{"formula": "K2TaSBr5", "sg": "I4mm, No. 107", "xc": "hybrid DFT (HSE06)", "calculated band gap [eV]": 2.7}
{"formula": "Li2AgBiBr6", "sg": "R3", "xc": "DFT (PBEsol)", "remark": "without LO-TO splitting", "highest Γ-point phonon frequency [1/cm]": 236}
{"formula": "Ra2LaMoO6", "sg": "Fm-3m, No. 225", "xc": "SCAN+rVV10", "V/N [A^3/atom]": 16}
{"formula": "CoNi2Ga", "sg": "P4/mmm, No. 123", "xc": "WC", "magnetic moment per atom [Bohr magnetons per atom]": 0.5}
{"formula": "TiNb2Mo3", "sg": "Cmm2", "xc": "hybrid DFT (HSE06)", "calculated band gap [eV]": 0.0}
{"formula": "BaHfP2O8", "sg": "C2/m", "case": "-1.5% uniaxial strain along [001]", "xc": "DFT (PBEsol)", "calculated band gap [eV]": 4.9}
{"formula": "K2CdSiSe4", "sg": "I-4, No. 82", "xc": "DFT (PBEsol)", "V/N [A^3/atom]": 29}
{"formula": "barium cuprate", "sg": "Cmcm, No. 63", "xc": "DFT (PBEsol)", "magnetic moment per atom [Bohr magnetons per atom]": 0.2}
{"formula": "K4ICl7", "sg": "P1, No. 1", "xc": "PET-OMAD-S (machine-learned potential)", "V/N [A^3/atom]": 33}
{"formula": "HfCr5Ga2", "sg": "P-4m2, No. 115", "xc": "HSE12s", "V/N [A^3/atom]": 13}
{"formula": "Mn2IrB2", "sg": "Cmmm, No. 65", "xc": "hybrid DFT (HSE06)", "formation energy [eV per atom]": -0.3}
{"formula": "alpha-Al4SiC4", "case": "-1.5% equibiaxial strain in (0001)", "xc": "PET-OMAD-S (machine-learned potential)", "V/N [A^3/atom]": 11, "measured": "unstrained Al4SiC4 (P63mc): volume 11.20 Å³/atom (298 K, diffraction)"}
{"formula": "TiNi2Sn", "sg": "Fm-3m", "xc": "DFT (LDA)", "V/N [A^3/atom]": 13, "measured": "volume 14.11 Å³/atom (diffraction)"}
{"formula": "HfIn2Ga", "sg": "I-4m2, No. 119", "case": "in the HfIn2Al lattice", "xc": "DFT (PBEsol)", "lowest q = 0 optical phonon frequency ν_opt (minus sign if imaginary) [1/cm]": 57.61}
{"formula": "TiSi2-type RuAl2", "case": "at 4 gigapascals", "xc": "DFT (PBEsol)", "B0 [GPa]": 197}
{"formula": "CsScGeBr3Cl3", "sg": "P1, No. 1", "case": "in the RbScGeBr3Cl3 lattice", "xc": "hybrid DFT (HSE06)", "calculated minimum direct band gap [eV]": 4.027}